Na1 O1 Rb1 (space group F-43m, cubic); DFT (LDA); lowest optical phonon at the zone centre (negative if imaginary): 137.7 cm⁻¹
B2 Ga1 In1 P4 (space group Amm2, orthorhombic); DFT-r2SCAN; formation energy: -0.12 eV/atom
La3 S4 Y1 (space group Cmmm, orthorhombic); DFT-PBEsol; formation energy: -2.22 eV/atom
CO<sub>2</sub>-I, at 2 GPa; rVV10; calculated band gap: 6.68 eV
Al1 La3 O1 (space group P4/mmm, tetragonal); DFT-r2SCAN; density: 6.112 g/cm³; mean distance to the nearest neighbour: 2.669 Å; lattice constant a: 3.751 Å; lattice constant c: 8.874 Å; mean distance from the Al site to its 8 nearest neighbours: 3.307 Å
Ga2 La1 Zn1 (space group R-3m, rhombohedral), on the lattice of LaAuGa2; LAK; density of states within about 0.2 eV of the Fermi level: 0.327 states/eV per atom; mean Fermi velocity: 6.312 10⁵ m/s
Ir1 Pt10 Rh1 (space group C2/m, monoclinic); v2-sregTM; density of states within about 0.4 eV of the Fermi level: 1.491 states/eV per atom
La2FeAlO6 (space group I4/m), +1.5% biaxial strain in the (001) plane; HLE17 (remark: not the ground state); net magnetic moment: 0.50 μB/atom
Hf2 N2 S1 (space group P-3m1, trigonal); OFR2; volume: 14.0 Å³/atom
Cu2 In1 (space group Cmcm, orthorhombic); SOGGA11; formation energy: 0.00 eV/atom; vs observed: Cu2 In1 (η, P63/mmc): formation enthalpy -24 kJ/mol, or -0.0829 eV/atom
Ge3 Si1 Ti1 W1 (space group Amm2, orthorhombic); DFT-PBEsol; volume: 14.8 Å³/atom
Ir4NiAu (space group P4/mmm); GAM; lowest optical phonon at the zone centre (negative if imaginary): 56.44 cm⁻¹
Ca2 S1 Se1 (space group P4/mmm, tetragonal); DFT-HSE06; calculated band gap: 3.21 eV
Br2 Cl2 F4 K1 Rb3 (space group Amm2, orthorhombic); r²SCAN+D3(BJ)-ATM; mean electronic relative permittivity: 2.574; long-wavelength refractive index (mean over directions): 1.604
Ga1 La3 O1 (space group P4/mmm, tetragonal); MACE-MPA-0 (machine-learned potential) (remark: doubtful: it relaxed to a cell whose proportions differ from the given one's by over 8%); formation energy: -1.39 eV/atom
scheelite SrWO<sub>4</sub> (space group I4<sub>1</sub>/a, tetragonal), +1.6% uniaxial strain along [110]; DFT-PBEsol; volume: 14.5 Å³/atom
FrK2I2Br (space group Cm); DFT-r2SCAN; volume: 46.8 Å³/atom
O2 Si1 (space group P2<sub>1</sub>, monoclinic); DFT-PBEsol; volume: 15.3 Å³/atom; vs observed: O2 Si1 (P3221): volume 12.55 Å³/atom (diffraction)
MgMo2Rh3 (space group P4/mmm); DFT-HSE06; density of states within about 0.2 eV of the Fermi level: 0.467 states/eV per atom
Cd1 Te2 Zn1 (space group R3m, rhombohedral), +6.75% shear strain between [1-100] and [0001]; PET-MAD-S 1.6 (machine-learned potential); energy relative to the unstrained cell: 6.398 meV/atom; shear stress: 0.953 GPa
Ca1 P1 Pt3 (space group I4mm, tetragonal); r²SCAN+SOC; volume: 17.4 Å³/atom
K2 S1 Sb2 Se3 (space group P1, triclinic); DD-PBE0; calculated band gap: 2.35 eV
Mg1 Rh5 (space group R32, rhombohedral), at 3 GPa; r²SCAN+D3(BJ); volume: 13.6 Å³/atom
Pt1 Zr1 (space group Pmma, orthorhombic); DFT-HSE06; calculated band gap: 0.00 eV; vs observed: Pt1 Zr1 (A3): band gap 0 eV (a metal, no gap)
BaMnZnF6 (space group P312); PBEsol+SOC; largest spin moment on one atom: 4.549 μB; largest orbital moment on one atom, in size: 0.000 μB
Ba1 Cu1 Mg1 (space group P4/nmm, tetragonal); DFT-r2SCAN; density of states within about 0.2 eV of the Fermi level: 0.750 states/eV per atom
Ag2 Mg1 S4 Si1 (space group I-42m, tetragonal); DFT-HSE06; calculated band gap: 2.66 eV
Cu1 In4 Ir1 Sr2 (space group Amm2, orthorhombic); PET-OMat-S (machine-learned potential); volume: 24.7 Å³/atom
Hg1 O6 Ta2 (space group Imm2, orthorhombic); DD-PBE0; calculated band gap: 3.36 eV
Cd5 Mg1 Se6 (space group P3m1, trigonal); DFT-r2SCAN (remark: without LO-TO splitting); highest zone-center phonon frequency: 298 cm-1
Te1 Zn1 (space group P6<sub>3</sub>mc, hexagonal), at 1 GPa; DFT-r2SCAN (remark: without LO-TO splitting); highest zone-center phonon frequency: 205 cm-1; vs observed: Te1 Zn1 (zinc blende, F-43m) at ambient pressure: highest zone-centre phonon 177 cm⁻¹ (single crystal, 300 K, off-resonance Raman)
Sn1 Zr2 (space group I4/mmm, tetragonal); HISS; volume: 22.2 Å³/atom